Computed values

compound & space group & theory & remark & enthalpy of formation [eV atom⁻¹] & experiment \\
\hline
Al$_{2}$GaIn$_{3}$N$_{6}$ & P3m1, #156 & PBEsol & - & -0.48 & - \\
AlCuCoTa & Pmm2, #25 & r²SCAN & - & 0.01 & - \\
TiAg$_{2}$K$_{2}$Se$_{4}$ & C222, #21 & rMS-RPBEl & - & -0.91 & - \\
AlCaSi & Imma, #74 & PBEsol & - & -0.39 & - \\
TlAgTe & P4/nmm, #129 & rMS-RPBEl & doubtful: it includes the strain energy of another functional's geometry & -0.21 & TlAgTe (Pnma): formation enthalpy = -64 kJ/mol (at 298 K, by electromotive force measurements) \\
MgPd$_{2}$Pt$_{2}$ & Immm, #71 & r2SCAN-L & doubtful: it includes the strain energy of another functional's geometry & -0.39 & - \\
Ti$_{2}$W$_{3}$NbC$_{3}$ & P3m1, #156 & revTPSS & doubtful: it includes the strain energy of another functional's geometry & -0.45 & - \\
AuScMg$_{2}$ & F$\bar{4}$3m, #216 & AM05+SOC & - & -0.43 & - \\